Computed values

crystal, symmetry, system, theory, remark, calculated band gap Eg [eV], expt.
Ge2SiN4, Fd-3m, -, HSE06@PBE, -, 2.92, -
InLiO, P4/mmm, external pressure of 2.5 GPa, GGA-PBEsol, -, 0.00, -
lanthanum orthotantalate, P-4m2, external pressure of 4.5 GPa, TPSS, -, 2.04, -
LiCr3O8, Pnnm, "+2% strain along [001], no Poisson relaxation", r²SCAN0, not the ground state, 4.03, -
BaIn2Te4, -, atomically thin sheet, r²SCAN, -, 0.93, -
NbTi3Si4, Pmmm, "biaxially strained by +1.5% in the (100) plane, cell otherwise fixed", GGA-PBE, -, 0.00, -
Cu2InGaO4, P-3m1, "+2% strain along [0001], no Poisson relaxation", GGA-PBE, -, 0.22, -
ordered In0.75Ga0.25P, P3m1, -1% uniaxial strain parallel to [1-100], LAK, -, 1.16, "In0.75Ga0.25P (P63mc): band gap 1.6 eV (nanostructure, 10 K, photoluminescence assigned to band-to-band emission)"
AgSbCl4, C2/m, +3% biaxial strain in the (100) plane, LDA (VWN), -, 1.41, -
Ga4Al3As7, R3m, -, HSEsol, -, 1.65, -
trisilicon tetranitride, I-43d, keeping the Ge3N4 lattice, PBE0@PBE, -, 4.61, unstrained Si3N4 (amorphous): band gap 5.0 eV (approximate value)
HfPt2S6, C2/m, on the lattice of HfPt2Se6, PBE+D3(BJ), -, 0.89, -
rock-salt lutetium monotelluride, Fm-3m, -, revTPSS, -, 0.00, -
β-quartz silicon(IV) oxide, -, -, GLLB-SC, -, 9.70, "SiO2 (amorphous, fused silica): band gap 9.0 eV (298 K)"
α-gallium sesquioxide, R-3c, (0001)-plane biaxial strain: +0.8%, GGA-PBEsol, -, 2.53, "unstrained Ga2O3 (α, corundum, R-3c): band gap 5.1 eV"
FeSi-type ruthenium monosilicide, P213, -3% uniaxial strain parallel to [111], HSE06@PBE, "doubtful: the step to a band edge, which was taken from another method's bands, may not hold here", 0.25, unstrained RuSi (P213): band gap 0.31 eV (activated resistivity)
CoPd, R-3m, "biaxially strained by +1.5% in the (10-10) plane, cell otherwise fixed", GGA-PBE, -, 0.00, "unstrained Pd0.5Co0.5 (alloy): band gap 0 eV (metallic, no gap)"
wurtzite zinc monosulfide, -, (0001)-plane biaxial strain: -2.4%, HSE06@PBE, -, 3.46, "unstrained ZnS (2H, P63mc): band gap 3.91 eV (2 K, gap at Gamma)"
Ga6Al2NP7, Pm, (100)-plane biaxial strain: +1.6%, HSE06@PBE, -, 1.44, -
In4Al2N4AsP, Cm, +1% uniaxial strain parallel to [010], LDA, -, 0.00, -
Ag2ClBr, P3m1, -, vdW-DF-C09, -, 1.19, -
CdI2-type stannic selenide, -, -, HSE06@PBE, -, 0.92, "band gap 1.2 eV (300 K, optical absorption)"
Hf4PtSi3, Pm, -, GGA-PBE, -, 0.00, -
CuIn5Se8, P-42m, (001)-plane biaxial strain: +2%, HSEsol, -, 1.00, CuIn5Se8 (P-42m): band gap 1.32 eV (film)